Simulation summary

formula & symmetry & expt. & theory & remark & V/N [Å³/atom] \\
\hline
WMoO$_{6}$ & Imma & - & PET-OMat-S (machine-learned potential) & - & 14 \\
Ni2GeSi & P21/m & - & PBEsol & - & 12 \\
Hf2CoNi3Si4 & Cm & - & PBEsol & - & 13 \\
rutile vanadium dioxide & P4$_{2}$/mnm & volume = 9.77 Å³/atom (diffraction) & SevenNet-0 (machine-learned potential) & doubtful: it relaxed to a cell whose proportions differ from the given one's by over 8% & 10 \\
YScTaNbO$_{8}$ & P2 & - & PBEsol & - & 12 \\
AlGaP$_{2}$O$_{8}$ & C2 & - & MACE-MPA-0 (machine-learned potential) & - & 16 \\
Na$_{3}$AsSe$_{4}$ & P-42$_{1}$c & - & PBE & - & 26 \\
hcp cadmium & - & volume = 21.59 Å³/atom (diffraction) & PET-MAD-S 1.6 (machine-learned potential) & doubtful: it relaxed to a cell whose proportions differ from the given one's by over 8% & 22 \\
AlGaAs$_{2}$ & P4/mmm & - & PET-OMAD-S (machine-learned potential) & - & 18 \\
In$_{2}$AlGaS$_{2}$Se$_{2}$ & Pm & - & MACE-MPA-0+D3(BJ) (machine-learned potential) & - & 26 \\
PdSe2 & Pa-3 & PdSe2 (Pbca): volume = 21.20 Å³/atom (diffraction) & MACE-MPA-0 (machine-learned potential) & - & 20 \\
Mg$_{6}$Se$_{2}$STe$_{3}$ & P-62m & - & PBE & - & 23 \\